Relaxed structures from a DFT study of interstitial Ru in PbSe (Fm-3m)

They can include metastable forms and reference structures, such as a clean host or a free molecule. Learned potentials proposed many of the starting structures, and made any amorphous part.

A periodic cell (Pb64RuSe64, charge +4, atomic moments summing to 1.6 μB), relaxed in r2SCAN+rVV10:
129
Lattice="-12.2813 0 12.2813 0 12.2813 12.2813 -12.2813 12.2813 0" pbc="T T T"
Pb -3.063 3.071 0.006
Pb -6.136 6.17 0.082
Se -9.224 9.223 2.985
Se -3.082 3.085 3.075
Pb -9.231 6.148 3.099
Se -6.154 6.151 3.126
Pb -6.147 9.223 3.095
Se -12.293 12.297 3.059
Pb -9.233 3.111 6.119
Pb -3.072 3.057 6.126
Pb -12.253 6.15 6.12
Se -9.257 6.213 6.094
Pb -6.135 6.153 6.13
Pb -0.084 6.172 6.132
Se -12.365 9.225 6.126
Pb -3.099 9.224 6.141
Pb -9.249 9.254 6.101
Pb -6.151 12.229 6.143
Pb -12.316 12.299 6.112
Se -9.234 12.332 6.116
Pb -9.24 15.332 6.111
Se -12.286 15.385 6.134
Pb -6.176 0.063 6.17
Se -6.159 3.027 6.153
Se -3.128 6.152 6.15
Pb -15.37 9.218 6.158
Se -6.206 9.202 6.205
Se -15.389 12.285 6.152
Se -9.15 9.201 9.149
Pb -9.18 0.062 9.173
Se -9.198 3.026 9.192
Pb -6.127 3.111 9.225
Se -12.226 6.149 9.197
Pb -3.101 6.148 9.226
Pb -15.273 6.171 9.215
Pb -9.221 6.153 9.216
Se -15.257 9.238 9.218
Pb -12.258 9.223 9.202
Se -2.987 9.224 9.221
Pb -6.106 9.256 9.245
Pb -9.207 12.229 9.199
Pb -15.306 12.326 9.212
Se -12.254 12.281 9.199
Se -6.12 12.332 9.229
Se -18.396 12.419 9.234
Pb -12.324 15.289 9.202
Se -9.206 15.305 9.2
Pb -6.117 15.331 9.234
Se -15.341 15.388 9.209
Se -12.221 18.42 9.198
Se -6.096 6.215 9.254
Pb -18.242 9.45 9.393
Pb -9.412 18.141 9.409
Se -9.2 6.149 12.224
Pb -6.125 6.149 12.25
Se -21.481 12.283 12.243
Se -9.204 12.281 12.249
Se -9.2 18.419 12.219
Pb -12.279 0.007 12.27
Se -12.274 3.086 12.268
Pb -9.224 3.056 12.28
Pb -12.292 6.14 12.287
Se -15.36 6.158 12.272
Pb -21.473 9.217 12.264
Pb -15.315 9.224 12.317
Se -12.268 9.217 12.265
Pb -9.207 9.222 12.254
Pb -18.419 12.326 12.326
Se -15.351 12.291 12.281
Pb -12.294 12.29 12.285
Pb -6.121 12.298 12.307
Se -3.065 12.296 12.286
Pb -15.337 15.338 12.295
Pb -9.211 15.286 12.317
Se -18.421 15.389 12.291
Se -12.274 15.365 12.269
Se -6.14 15.384 12.282
Se -15.351 18.436 12.281
Pb -12.324 18.426 12.319
Pb -15.329 21.522 12.303
Se -12.259 21.494 12.255
Se -18.413 9.241 12.379
Se -6.129 9.224 12.363
Pb -12.297 3.072 15.335
Pb -15.346 6.139 15.34
Pb -9.22 6.171 15.271
Pb -12.323 9.228 15.31
Se -9.222 9.239 15.256
Pb -21.52 12.297 15.317
Pb -15.347 12.29 15.338
Se -12.288 12.293 15.345
Pb -9.222 12.325 15.299
Pb -18.429 15.288 15.308
Pb -12.303 15.34 15.328
Pb -6.135 15.339 15.345
Se -21.498 15.383 15.344
Se -9.215 15.386 15.337
Pb -15.313 18.427 15.308
Se -12.284 18.436 15.348
Pb -12.308 21.524 15.324
Se -12.276 6.16 15.357
Se -15.365 9.216 15.362
Pb -6.164 9.219 15.366
Se -18.434 12.282 15.377
Se -6.158 12.285 15.384
Pb -3.082 12.287 15.354
Se -15.362 15.364 15.356
Se -18.434 18.42 15.412
Se -15.375 21.494 15.372
Pb -9.396 9.448 18.239
Pb -18.221 18.139 18.218
Se -21.578 18.597 18.337
Se -12.381 9.243 18.409
Se -15.382 12.283 18.429
Pb -12.334 12.326 18.409
Se -9.239 12.418 18.391
Se -18.432 15.306 18.427
Pb -15.315 15.286 18.42
Se -12.296 15.389 18.416
Se -15.414 18.419 18.432
Se -18.646 21.275 18.646
Ru -19.954 19.504 19.954
Se -21.262 21.268 21.262
Pb -12.269 9.219 21.468
Pb -15.325 12.298 21.511
Se -12.247 12.284 21.475
Pb -12.288 15.338 21.495
Se -15.349 15.383 21.491
Se -18.337 18.596 21.577

A periodic cell (Pb64RuSe64, atomic moments summing to 1.7 μB), relaxed in r2SCAN+rVV10:
129
Lattice="-12.2813 0 12.2813 0 12.2813 12.2813 -12.2813 12.2813 0" pbc="T T T"
Pb -9.199 9.223 0.086
Pb -6.118 3.076 3.08
Se -3.05 3.075 3.084
Se -6.116 6.144 3.056
Pb -9.19 6.156 3.106
Pb -12.274 9.224 3.096
Pb -6.138 9.212 3.104
Pb -15.339 12.288 3.093
Se -12.263 12.292 3.093
Se -9.191 9.218 3.153
Pb -9.197 3.114 6.157
Se -6.121 3.05 6.151
Pb -6.123 6.146 6.151
Se -3.026 6.143 6.151
Pb -12.263 6.163 6.165
Se -9.165 6.151 6.162
Pb -15.352 9.209 6.167
Se -12.276 9.22 6.169
Pb -9.206 9.226 6.176
Se -6.129 9.192 6.175
Pb -3.095 9.217 6.163
Pb -18.419 12.267 6.162
Se -15.337 12.287 6.162
Pb -12.275 12.292 6.156
Se -9.194 12.297 6.162
Pb -6.144 12.283 6.163
Pb -15.338 15.36 6.152
Se -12.261 15.365 6.158
Pb -9.203 0.071 9.219
Pb -12.276 3.095 9.232
Se -9.198 3.125 9.228
Pb -6.137 3.102 9.22
Pb -15.351 6.164 9.215
Se -12.287 6.161 9.231
Pb -9.2 6.168 9.228
Se -6.133 6.167 9.196
Pb -3.081 6.163 9.222
Se -15.221 9.223 9.231
Pb -12.246 9.218 9.22
Se -9.165 9.207 9.23
Pb -6.136 9.229 9.232
Se -3.084 9.234 9.241
Pb -0.033 9.223 9.221
Se -18.419 12.343 9.226
Pb -15.326 12.307 9.224
Se -12.27 12.304 9.234
Pb -9.191 12.264 9.213
Se -6.127 12.318 9.228
Pb -12.29 15.343 9.223
Se -9.188 15.257 9.218
Se -15.335 15.364 9.226
Se -12.316 18.449 9.228
Pb -18.276 9.322 9.318
Pb -9.331 18.267 9.352
Pb -15.341 3.092 12.293
Se -12.267 3.086 12.301
Pb -18.416 6.163 12.273
Se -15.336 6.158 12.293
Pb -12.268 6.15 12.297
Se -9.193 6.155 12.302
Pb -6.135 6.161 12.285
Se -18.411 9.224 12.349
Pb -15.33 9.223 12.304
Se -12.266 9.226 12.313
Pb -9.191 9.214 12.261
Se -6.12 9.224 12.317
Pb -24.545 12.295 12.298
Se -21.477 12.305 12.31
Pb -18.42 12.312 12.31
Se -15.339 12.294 12.298
Pb -12.275 12.299 12.3
Se -9.195 12.3 12.304
Pb -6.121 12.296 12.299
Se -3.053 12.299 12.303
Pb -9.193 15.346 12.305
Pb -21.48 15.367 12.298
Se -18.404 15.363 12.291
Pb -15.341 15.365 12.297
Se -12.264 15.369 12.298
Se -6.124 15.366 12.291
Se -15.334 18.435 12.293
Pb -12.292 18.443 12.314
Se -9.196 18.444 12.342
Pb -15.344 21.511 12.305
Se -12.272 21.509 12.316
Pb -12.296 9.215 15.34
Se -9.182 9.209 15.283
Pb -9.194 12.31 15.335
Se -18.391 18.419 15.308
Pb -15.335 6.143 15.366
Se -12.258 6.147 15.375
Se -15.332 9.217 15.368
Pb -21.48 12.295 15.369
Se -18.402 12.282 15.368
Pb -15.34 12.294 15.364
Se -12.262 12.289 15.373
Se -6.121 12.286 15.372
Pb -18.406 15.345 15.351
Pb -24.546 15.361 15.369
Se -21.472 15.355 15.365
Se -15.332 15.359 15.368
Pb -12.27 15.358 15.364
Se -9.192 15.356 15.362
Pb -21.463 18.431 15.375
Pb -15.327 18.431 15.357
Se -12.257 18.428 15.369
Pb -18.407 21.488 15.376
Se -15.327 21.497 15.374
Pb -9.37 9.389 18.234
Se -15.337 12.288 18.44
Pb -12.305 12.32 18.443
Se -9.197 12.34 18.449
Se -18.396 15.299 18.429
Pb -21.466 15.371 18.438
Pb -15.334 15.357 18.439
Se -12.262 15.363 18.438
Pb -24.535 18.44 18.445
Se -21.403 18.437 18.444
Pb -18.367 18.384 18.386
Se -15.273 18.421 18.428
Se -12.318 9.222 18.456
Se -18.432 21.424 18.468
Ru -20.295 20.251 20.171
Se -18.457 18.479 21.429
Pb -15.347 12.305 21.515
Se -12.276 12.307 21.515
Pb -18.41 15.377 21.494
Se -15.336 15.369 21.506
Se -21.59 21.65 21.678

A periodic cell (Pb64RuSe64, charge -2), relaxed in r2SCAN+rVV10:
129
Lattice="-12.2813 0 12.2813 0 12.2813 12.2813 -12.2813 12.2813 0" pbc="T T T"
Se -3.082 3.072 3.05
Se -9.223 9.214 2.996
Pb -6.186 9.208 3.03
Se -12.297 12.288 3.047
Se -6.143 6.138 3.074
Pb -3.089 6.145 3.068
Se -6.15 3.1 6.13
Pb -3.101 3.084 6.129
Pb -9.232 3.161 6.115
Se -3.115 6.134 6.133
Se -9.213 6.19 6.14
Pb -6.184 6.166 6.135
Pb -0.04 6.168 6.138
Se -12.319 9.21 6.125
Pb -9.242 9.221 6.092
Se -6.214 9.198 6.137
Pb -3.185 9.215 6.116
Se -15.358 12.297 6.12
Pb -12.32 12.297 6.113
Se -9.227 12.304 6.119
Pb -6.191 12.296 6.122
Se -12.312 15.344 6.12
Se -9.216 9.201 9.12
Se -9.224 3.085 9.2
Pb -6.163 3.068 9.187
Se -12.282 6.138 9.201
Se -6.154 6.144 9.21
Pb -3.081 6.147 9.191
Pb -9.213 6.163 9.166
Se -15.315 9.197 9.193
Pb -12.317 9.207 9.16
Pb -6.182 9.199 9.165
Se -3.099 9.212 9.205
Pb -0.038 9.199 9.161
Se -18.443 12.306 9.187
Pb -15.385 12.268 9.176
Se -12.302 12.289 9.196
Pb -9.227 12.301 9.154
Se -6.153 12.272 9.194
Pb -3.096 12.274 9.187
Se -15.356 15.343 9.201
Se -9.209 15.301 9.19
Pb -6.151 15.337 9.2
Pb -12.282 15.367 9.177
Se -12.316 18.427 9.193
Se -9.222 6.131 12.248
Pb -15.397 9.206 12.235
Pb -9.233 9.217 12.154
Se -6.14 9.216 12.246
Pb -18.452 12.265 12.246
Pb -12.306 12.289 12.244
Pb -9.22 15.382 12.233
Se -12.299 3.069 12.265
Pb -9.22 3.084 12.251
Se -15.348 6.14 12.285
Pb -12.283 6.144 12.261
Pb -6.158 6.148 12.257
Se -18.435 9.197 12.328
Se -12.303 9.215 12.275
Pb -3.099 9.206 12.252
Se -21.508 12.29 12.267
Se -15.367 12.284 12.261
Se -9.227 12.294 12.267
Pb -6.161 12.273 12.254
Se -3.082 12.288 12.264
Se -18.431 15.344 12.277
Se -6.152 15.339 12.281
Pb -15.376 15.361 12.257
Se -12.295 15.354 12.262
Se -15.353 18.419 12.28
Pb -12.274 18.435 12.252
Se -9.205 18.424 12.334
Pb -6.142 18.413 12.271
Se -12.3 21.496 12.273
Se -9.19 9.185 15.104
Pb -12.294 3.087 15.335
Se -12.297 6.142 15.328
Pb -9.208 6.174 15.319
Se -15.351 9.216 15.324
Pb -12.346 9.214 15.279
Pb -6.188 9.198 15.317
Pb -21.514 12.297 15.307
Se -18.429 12.29 15.325
Pb -15.382 12.289 15.325
Se -12.295 12.286 15.331
Pb -9.229 12.328 15.272
Se -6.154 12.291 15.323
Pb -3.101 12.281 15.332
Se -9.225 15.344 15.32
Se -21.509 15.351 15.321
Pb -18.451 15.358 15.348
Se -15.365 15.355 15.337
Pb -12.302 15.366 15.328
Pb -6.159 15.361 15.345
Se -18.436 18.428 15.317
Se -12.297 18.417 15.329
Pb -9.217 18.449 15.314
Se -15.357 21.498 15.325
Pb -12.313 21.496 15.31
Pb -15.368 18.437 15.351
Pb -9.613 9.587 17.993
Se -12.51 9.174 18.444
Se -15.356 12.299 18.402
Pb -12.349 12.324 18.397
Pb -6.19 12.305 18.412
Se -9.19 12.483 18.435
Se -18.448 15.282 18.421
Se -12.313 15.34 18.403
Pb -21.502 15.377 18.413
Pb -15.398 15.38 18.41
Se -21.579 18.388 18.359
Se -15.291 18.43 18.424
Pb -12.311 18.447 18.409
Pb -18.488 18.48 18.403
Pb -15.4 21.482 18.414
Se -18.411 21.567 18.359
Ru -20.367 20.347 19.42
Pb -9.22 12.299 21.436
Pb -21.45 18.505 21.398
Pb -18.522 21.435 21.392
Se -21.544 21.527 21.426
Se -12.303 12.29 21.471
Se -15.352 15.338 21.479
Pb -12.289 15.357 21.469
Se -18.371 18.36 21.542
Pb -15.35 18.416 21.485
Pb -12.298 12.28 24.529
Pb -15.372 15.356 24.542
Pb -21.499 21.483 24.477

A periodic cell (Pb64RuSe64, charge -1, atomic moments summing to 0.9 μB), relaxed in r2SCAN+rVV10:
129
Lattice="-12.2813 0 12.2813 0 12.2813 12.2813 -12.2813 12.2813 0" pbc="T T T"
Se -3.085 3.067 3.047
Se -9.23 9.208 2.997
Pb -6.193 9.204 3.023
Se -12.298 12.277 3.043
Se -6.152 6.134 3.07
Pb -3.096 6.135 3.053
Se -6.153 3.088 6.123
Pb -3.101 3.072 6.119
Pb -9.231 3.152 6.113
Se -3.119 6.13 6.122
Se -9.215 6.186 6.127
Pb -6.188 6.155 6.13
Pb -0.069 6.159 6.122
Se -12.348 9.208 6.113
Pb -9.259 9.208 6.085
Se -6.226 9.21 6.121
Pb -3.202 9.212 6.106
Se -15.362 12.283 6.117
Pb -12.332 12.295 6.103
Se -9.227 12.262 6.115
Pb -6.194 12.289 6.114
Se -12.31 15.338 6.115
Pb -9.226 15.314 6.119
Pb -12.323 9.205 9.149
Se -9.222 9.212 9.118
Pb -9.228 12.288 9.149
Se -9.219 3.091 9.19
Pb -6.161 3.058 9.181
Se -12.27 6.134 9.189
Se -6.131 6.143 9.211
Pb -3.081 6.138 9.189
Pb -9.212 6.155 9.155
Se -15.336 9.197 9.19
Pb -6.179 9.196 9.162
Se -3.087 9.212 9.197
Se -18.435 12.297 9.188
Pb -15.385 12.265 9.174
Se -12.296 12.285 9.185
Se -6.149 12.277 9.193
Pb -3.088 12.268 9.182
Se -15.356 15.344 9.193
Se -9.21 15.322 9.172
Pb -6.147 15.328 9.194
Pb -12.289 15.359 9.168
Se -12.286 18.426 9.179
Pb -9.236 9.213 12.146
Pb -9.224 3.072 12.244
Pb -12.288 6.135 12.246
Se -9.219 6.131 12.219
Pb -15.392 9.204 12.232
Pb -3.097 9.2 12.245
Pb -18.449 12.266 12.239
Pb -12.308 12.291 12.238
Pb -9.224 15.372 12.236
Pb -12.279 18.427 12.25
Se -12.295 3.067 12.257
Se -15.346 6.136 12.277
Pb -6.152 6.138 12.263
Se -18.434 9.196 12.288
Se -12.3 9.212 12.257
Se -6.145 9.212 12.256
Se -21.505 12.284 12.262
Se -15.365 12.28 12.257
Se -9.223 12.293 12.261
Pb -6.159 12.269 12.254
Se -3.082 12.28 12.259
Se -18.43 15.344 12.268
Se -6.15 15.335 12.272
Pb -15.37 15.355 12.252
Se -12.291 15.352 12.253
Se -15.351 18.418 12.272
Se -9.205 18.425 12.339
Pb -6.137 18.408 12.281
Se -12.292 21.491 12.255
Se -9.191 9.172 15.109
Pb -12.298 3.076 15.327
Se -12.307 6.144 15.316
Pb -9.221 6.159 15.273
Se -15.366 9.212 15.322
Pb -12.368 9.211 15.257
Pb -6.193 9.186 15.313
Pb -21.521 12.295 15.294
Se -18.437 12.285 15.326
Pb -15.386 12.29 15.315
Se -12.299 12.28 15.324
Pb -9.233 12.332 15.27
Se -6.158 12.281 15.324
Pb -3.101 12.275 15.324
Se -21.509 15.337 15.314
Se -9.226 15.338 15.314
Pb -6.161 15.347 15.336
Pb -18.457 15.36 15.336
Se -15.371 15.351 15.332
Pb -12.31 15.365 15.313
Se -18.444 18.424 15.335
Pb -15.376 18.427 15.345
Se -12.301 18.423 15.322
Pb -9.224 18.44 15.314
Se -15.368 21.491 15.33
Pb -12.329 21.492 15.296
Pb -9.651 9.589 17.974
Se -21.617 18.294 18.285
Se -12.517 9.172 18.432
Se -15.362 12.293 18.398
Pb -12.355 12.334 18.39
Pb -6.189 12.3 18.408
Se -9.179 12.483 18.445
Se -18.452 15.32 18.413
Se -12.31 15.338 18.397
Pb -15.392 15.374 18.399
Se -15.285 18.423 18.418
Pb -12.314 18.441 18.399
Pb -18.444 18.456 18.438
Se -18.512 21.54 18.412
Pb -15.421 21.477 18.408
Ru -20.534 20.185 19.389
Pb -12.312 9.187 21.432
Pb -9.216 12.302 21.437
Pb -18.501 21.416 21.406
Se -21.497 21.546 21.402
Se -12.297 12.28 21.463
Se -15.351 15.335 21.472
Pb -12.287 15.347 21.464
Pb -21.47 18.448 21.471
Se -18.363 18.358 21.541
Pb -15.343 18.407 21.485
Pb -12.299 12.277 24.522
Pb -15.366 15.345 24.538
Pb -21.497 21.479 24.489

A periodic cell (Pb64RuSe64, charge +1, atomic moments summing to 2.5 μB), relaxed in r2SCAN+rVV10:
129
Lattice="-12.2813 0 12.2813 0 12.2813 12.2813 -12.2813 12.2813 0" pbc="T T T"
Pb -9.198 9.212 0.019
Pb -6.124 3.064 3.062
Se -3.059 3.064 3.068
Pb -9.192 6.145 3.104
Se -6.122 6.132 3.056
Pb -12.272 9.216 3.079
Se -9.196 9.208 3.099
Pb -6.133 9.198 3.098
Pb -15.342 12.276 3.07
Se -12.27 12.279 3.078
Pb -9.209 12.281 3.072
Se -6.136 3.047 6.138
Pb -9.205 3.099 6.146
Pb -3.069 3.061 6.128
Pb -12.255 6.142 6.149
Se -9.182 6.148 6.146
Pb -6.122 6.121 6.123
Se -3.048 6.134 6.135
Pb -9.218 9.222 6.135
Pb -3.094 9.2 6.15
Se -15.345 12.27 6.146
Pb -12.279 12.278 6.137
Pb -6.141 12.255 6.144
Se -12.272 15.353 6.145
Se -12.288 9.207 6.159
Se -6.143 9.189 6.162
Se -9.201 12.279 6.15
Pb -9.203 0.025 9.21
Pb -12.28 3.077 9.218
Se -9.205 3.099 9.212
Pb -6.142 3.1 9.199
Pb -9.207 6.14 9.218
Pb -15.345 6.151 9.197
Se -12.272 6.151 9.217
Se -6.133 6.154 9.195
Pb -3.099 6.151 9.2
Se -15.293 9.223 9.223
Pb -12.242 9.211 9.217
Se -9.187 9.212 9.215
Pb -6.117 9.226 9.228
Se -3.073 9.216 9.217
Pb -9.199 12.246 9.21
Se -18.406 12.321 9.218
Pb -15.32 12.315 9.213
Se -12.267 12.286 9.217
Se -6.131 12.291 9.215
Pb -12.315 15.319 9.21
Se -9.208 15.315 9.22
Se -15.348 15.364 9.209
Se -12.306 18.425 9.225
Pb -12.28 21.498 9.22
Pb -18.251 9.364 9.349
Pb -9.389 18.228 9.397
Pb -15.346 3.074 12.276
Se -12.272 3.076 12.284
Pb -9.21 3.074 12.281
Se -15.345 6.144 12.272
Pb -12.273 6.138 12.283
Pb -6.14 6.148 12.254
Se -9.2 6.152 12.279
Se -18.404 9.216 12.321
Pb -15.318 9.211 12.314
Se -12.264 9.214 12.294
Pb -9.195 9.208 12.257
Se -6.131 9.214 12.309
Pb -24.553 12.285 12.283
Se -21.481 12.287 12.288
Pb -18.418 12.306 12.305
Se -15.341 12.284 12.285
Pb -12.278 12.287 12.291
Se -9.198 12.283 12.286
Pb -6.123 12.286 12.281
Se -3.058 12.284 12.286
Pb -15.342 15.348 12.284
Pb -9.202 15.318 12.318
Se -18.414 15.357 12.275
Se -12.27 15.357 12.284
Se -6.133 15.36 12.274
Se -15.345 18.426 12.27
Pb -12.309 18.428 12.319
Se -9.206 18.424 12.317
Pb -15.34 21.502 12.29
Se -12.266 21.497 12.294
Pb -15.34 6.126 15.344
Pb -12.301 9.206 15.332
Se -9.201 9.218 15.323
Pb -15.34 12.28 15.349
Pb -9.201 12.311 15.325
Pb -18.417 15.321 15.324
Pb -24.554 15.35 15.35
Pb -21.472 18.423 15.348
Se -18.393 18.409 15.3
Pb -15.314 18.416 15.324
Se -12.259 6.14 15.361
Se -15.34 9.204 15.365
Se -18.412 12.27 15.358
Se -12.268 12.279 15.361
Se -6.131 12.269 15.358
Se -15.343 15.346 15.351
Pb -12.28 15.346 15.351
Se -21.481 15.351 15.354
Se -9.2 15.356 15.36
Se -12.255 18.422 15.363
Pb -18.408 21.483 15.372
Se -15.339 21.485 15.363
Pb -9.348 9.363 18.263
Pb -18.286 18.296 18.281
Se -12.304 9.213 18.434
Se -15.345 12.27 18.427
Pb -12.307 12.305 18.43
Se -9.202 12.315 18.426
Pb -21.486 15.35 18.419
Se -18.41 15.308 18.414
Pb -15.328 15.322 18.419
Se -12.268 15.353 18.427
Pb -24.545 18.419 18.422
Se -21.444 18.422 18.415
Se -15.294 18.41 18.408
Pb -15.36 21.481 18.428
Pb -18.417 24.539 18.42
Se -18.453 21.433 18.479
Ru -20.127 19.962 20.101
Pb -15.347 12.289 21.501
Se -12.271 12.289 21.499
Pb -18.418 15.365 21.481
Se -15.347 15.362 21.489
Se -18.415 18.446 21.454
Se -21.515 21.552 21.552
Pb -18.415 18.429 24.54

A periodic cell (Pb64RuSe64, charge +3, atomic moments summing to 0.8 μB), relaxed in r2SCAN+rVV10:
129
Lattice="-12.2813 0 12.2813 0 12.2813 12.2813 -12.2813 12.2813 0" pbc="T T T"
Pb -6.131 6.178 0.069
Se -9.221 9.233 2.989
Pb -3.079 0.016 3.085
Pb -6.13 3.071 3.071
Se -3.075 3.09 3.082
Pb -9.223 6.155 3.105
Se -6.151 6.162 3.139
Pb -6.144 9.226 3.105
Se -12.288 12.304 3.062
Pb -9.229 3.112 6.12
Pb -3.067 3.071 6.134
Pb -12.245 6.155 6.128
Se -9.26 6.209 6.089
Pb -6.131 6.157 6.135
Pb -0.063 6.176 6.136
Se -12.361 9.233 6.129
Pb -3.102 9.225 6.147
Pb -9.248 9.258 6.103
Pb -6.146 12.235 6.149
Pb -12.309 12.307 6.12
Se -9.229 12.333 6.12
Pb -9.239 15.349 6.111
Se -12.283 15.385 6.138
Pb -6.174 0.06 6.174
Se -6.156 3.037 6.163
Se -3.131 6.162 6.157
Pb -15.373 9.233 6.162
Se -6.2 9.218 6.205
Se -15.382 12.296 6.162
Pb -9.175 0.061 9.176
Se -9.187 3.039 9.195
Pb -12.279 3.073 9.22
Pb -6.118 3.116 9.232
Pb -15.28 6.18 9.22
Se -12.211 6.161 9.2
Pb -9.214 6.16 9.218
Pb -3.1 6.158 9.228
Pb -12.246 9.226 9.207
Se -9.145 9.22 9.151
Se -2.981 9.234 9.229
Se -15.241 9.254 9.227
Pb -6.101 9.26 9.25
Pb -9.201 12.236 9.204
Pb -15.302 12.331 9.218
Se -12.248 12.288 9.203
Se -6.114 12.335 9.236
Se -18.387 12.421 9.244
Pb -12.315 15.297 9.208
Se -9.195 15.329 9.201
Se -15.335 15.39 9.218
Pb -6.108 15.351 9.243
Se -12.202 18.433 9.203
Se -6.084 6.211 9.266
Pb -18.235 9.443 9.397
Pb -9.392 18.164 9.396
Se -9.193 6.16 12.218
Pb -6.121 6.156 12.25
Pb -9.203 9.225 12.249
Se -21.47 12.296 12.249
Se -9.197 18.431 12.208
Pb -12.265 0.016 12.271
Pb -15.338 3.093 12.294
Se -12.268 3.09 12.275
Pb -9.215 3.07 12.283
Pb -12.286 6.15 12.289
Se -15.349 6.168 12.283
Pb -21.47 9.231 12.259
Pb -15.305 9.226 12.326
Se -12.264 9.225 12.27
Pb -18.413 12.331 12.33
Se -15.344 12.299 12.287
Pb -12.284 12.294 12.289
Se -9.196 12.289 12.255
Pb -6.117 12.309 12.311
Se -3.055 12.305 12.295
Pb -9.204 15.294 12.318
Se -18.414 15.389 12.296
Pb -15.331 15.352 12.301
Se -12.27 15.37 12.277
Se -6.132 15.387 12.289
Se -15.346 18.445 12.286
Pb -12.32 18.435 12.324
Pb -15.324 21.527 12.308
Se -12.258 21.503 12.265
Se -6.122 9.233 12.369
Se -18.405 9.254 12.391
Se -9.219 9.251 15.248
Pb -12.29 3.09 15.342
Pb -15.342 6.148 15.346
Pb -9.214 6.176 15.286
Pb -12.322 9.226 15.31
Pb -21.511 12.306 15.321
Pb -15.342 12.295 15.346
Pb -9.214 12.328 15.305
Pb -18.424 15.296 15.316
Pb -12.297 15.349 15.335
Se -21.494 15.384 15.348
Se -9.213 15.39 15.339
Pb -15.307 18.435 15.312
Pb -12.303 21.527 15.329
Se -12.276 6.166 15.356
Se -15.362 9.225 15.368
Pb -6.158 9.233 15.376
Se -18.428 12.288 15.383
Se -12.281 12.299 15.351
Se -6.153 12.293 15.39
Se -15.355 15.37 15.362
Se -18.429 18.433 15.429
Se -12.278 18.443 15.353
Se -15.367 21.503 15.374
Pb -9.392 9.44 18.24
Pb -18.234 18.162 18.239
Se -21.575 18.576 18.335
Se -12.385 9.251 18.412
Se -15.375 12.29 18.435
Pb -12.326 12.328 18.417
Se -9.236 12.418 18.395
Se -18.43 15.327 18.436
Pb -15.313 15.295 18.427
Se -12.292 15.39 18.419
Se -15.422 18.433 18.435
Se -18.633 21.302 18.641
Ru -19.953 19.534 19.96
Se -21.27 21.302 21.279
Pb -12.256 9.234 21.474
Pb -15.32 12.31 21.514
Se -12.241 12.294 21.479
Se -15.342 15.387 21.499
Se -18.328 18.577 21.582

A periodic cell (Pb27RuSe27, charge +4, atomic moments summing to 1.6 μB), relaxed in r2SCAN+rVV10 with forces of up to 0.28 eV/Å left:
55
Lattice="9.2109 0 -9.2109 0 9.2109 -9.2109 9.2109 9.2109 0" pbc="T T T"
Pb 12.238 9.208 -15.371
Se 9.196 9.021 -15.339
Se 12.346 12.298 -15.341
Pb 15.287 12.295 -15.345
Se 15.269 15.47 -15.324
Pb 9.301 12.038 -15.145
Pb 15.23 15.371 -12.354
Se 9.143 6.093 -12.311
Se 6.093 9.207 -12.258
Pb 9.121 9.202 -12.333
Se 12.226 9.19 -12.26
Pb 15.26 9.219 -12.347
Pb 12.205 12.248 -12.329
Se 15.339 12.308 -12.319
Se 12.199 15.327 -12.275
Se 9.161 12.252 -12.153
Pb 9.4 6.401 -9.544
Pb 15.071 11.978 -9.416
Se 6.094 12.274 -9.3
Pb 12.213 3.032 -9.233
Se 12.137 6.107 -9.21
Pb 15.262 6.104 -9.216
Se 15.302 9.11 -9.195
Se 3.003 9.17 -9.186
Se 9.151 9.153 -9.194
Pb 12.19 9.237 -9.234
Pb 18.336 9.161 -9.203
Pb 6.011 9.267 -9.246
Pb 9.115 12.239 -9.221
Se 12.21 12.291 -9.162
Se 9.073 15.295 -9.229
Pb 12.122 15.353 -9.238
Se 5.968 6.184 -9.145
Se 9.148 3.045 -9.05
Ru 7.654 4.805 -8.137
Se 6.319 3.329 -6.403
Se 9.044 5.819 -6.314
Se 2.972 6.109 -6.169
Pb 9.185 15.314 -6.162
Pb 12.261 6.16 -6.106
Pb 9.176 9.18 -6.118
Se 12.274 9.191 -6.14
Pb 15.288 9.228 -6.146
Se 6.146 9.331 -6.149
Se 9.29 12.13 -6.083
Pb 12.241 12.247 -6.143
Pb 5.939 6.339 -5.903
Pb 6.033 3.057 -3.102
Pb 3.019 6.13 -3.127
Pb 12.194 9.199 -3.092
Pb 9.165 12.217 -3.111
Se 3.025 3.076 -3.02
Se 6.073 6.136 -2.966
Pb 9.136 6.111 -3.032
Se 9.145 9.151 -3.022

A periodic cell (Pb27RuSe27, charge +4, atomic moments summing to 1.6 μB), relaxed in r2SCAN+rVV10 with forces of up to 0.15 eV/Å left:
55
Lattice="9.2109 0 -9.2109 0 9.2109 -9.2109 9.2109 9.2109 0" pbc="T T T"
Se 12.291 12.181 -15.441
Pb 12.298 15.321 -15.352
Se 15.25 15.306 -15.351
Pb 15.361 18.344 -15.36
Se 9.227 9.365 -15.349
Pb 9.045 6.336 -15.19
Pb 12.31 12.187 -12.394
Se 12.274 15.26 -12.356
Pb 9.209 9.13 -12.298
Se 6.154 9.159 -12.271
Se 12.286 9.167 -12.317
Pb 6.163 12.194 -12.301
Se 9.213 12.267 -12.291
Pb 15.356 15.285 -12.274
Pb 12.285 18.313 -12.321
Se 9.233 6.093 -12.179
Se 15.329 12.235 -12.247
Pb 8.985 11.991 -9.463
Pb 3.27 6.381 -9.391
Se 12.386 6.128 -9.293
Pb 12.343 9.13 -9.286
Se 12.416 12.323 -9.343
Pb 6.256 2.985 -9.241
Se 9.305 2.954 -9.212
Se 6.243 6.061 -9.189
Pb 9.217 6.116 -9.227
Pb 6.172 9.106 -9.223
Se 9.268 9.145 -9.19
Se 15.41 9.184 -9.194
Se 3.11 9.329 -9.236
Se 6.187 12.244 -9.164
Pb 3.097 12.259 -9.241
Pb 6.161 15.316 -9.23
Pb 9.247 18.365 -9.218
Se 9.455 15.045 -9.015
Ru 10.893 13.336 -7.784
Se 2.876 5.843 -6.349
Pb 9.235 3.083 -6.165
Se 12.28 9.143 -6.177
Pb 3.062 9.168 -6.19
Se 9.221 12.499 -6.152
Se 6.153 3.054 -6.134
Pb 6.179 6.142 -6.122
Se 9.136 6.229 -6.056
Se 6.137 9.201 -6.141
Pb 9.179 9.207 -6.118
Pb 6.124 12.228 -6.121
Pb 3.341 2.769 -5.908
Se 3.037 3.023 -3.114
Pb 3.098 6.099 -3.081
Se 6.147 6.056 -3.058
Pb 9.203 6.135 -3.092
Pb 6.144 9.137 -3.083
Pb 9.207 12.229 -3.058
Se 9.233 9.201 -3.045
